Calculations on F₆In₂KSc in Fm-3m, No. 225 with DFT-r2SCAN yield a ΔEf of -2.96 eV atom⁻¹.

Calculations on NY₃ in P6₃/mcm, No. 193 with DFT-r2SCAN yield a magnetization M of 0.43 μB/atom.

Calculations on Zn2Ga3Ge5 in P-3m1 with DFT-r2SCAN yield a mass per unit volume of 5.71 g/cm³, an energy relative to competing phases of 39 meV per atom, a cohesive energy of the solid of 3.05 eV atom⁻¹ and a total DOS at the Fermi energy of 0.17 per eV per atom.

With r2SCAN+rVV10, we obtain for BiIn3Te6 in R-3m a magnetization M of 0.00 μB/atom.

Calculations on Co₂Ge₃Mn₃ in P6₃/mcm, No. 193 with DFT-r2SCAN yield a magnetization M of 1.37 μB/atom.

With r2SCAN+U, we obtain for CoO₃Ti in R3c, No. 161 a maximum atomic magnetic moment μ_max of 2.57 μ_B, a Js of 0.00 T and a ferromagnetic stabilization energy relative to the lowest competing magnetic order of -10 meV per magnetic atom. Experiment gives CoO3Ti (R-3) an ordered moment of 3.08 μB (for Co, at 1.5 K, by neutron diffraction, on a powder).

Calculations on Hf3V7MnAl in P3m1 with DFT-r2SCAN yield a shear modulus of elasticity of 51 GPa and a Young's modulus E of 131 GPa.

Calculations on BiRuO3 in Cc with DFT-r2SCAN yield a calculated energy band gap of 0.00 eV.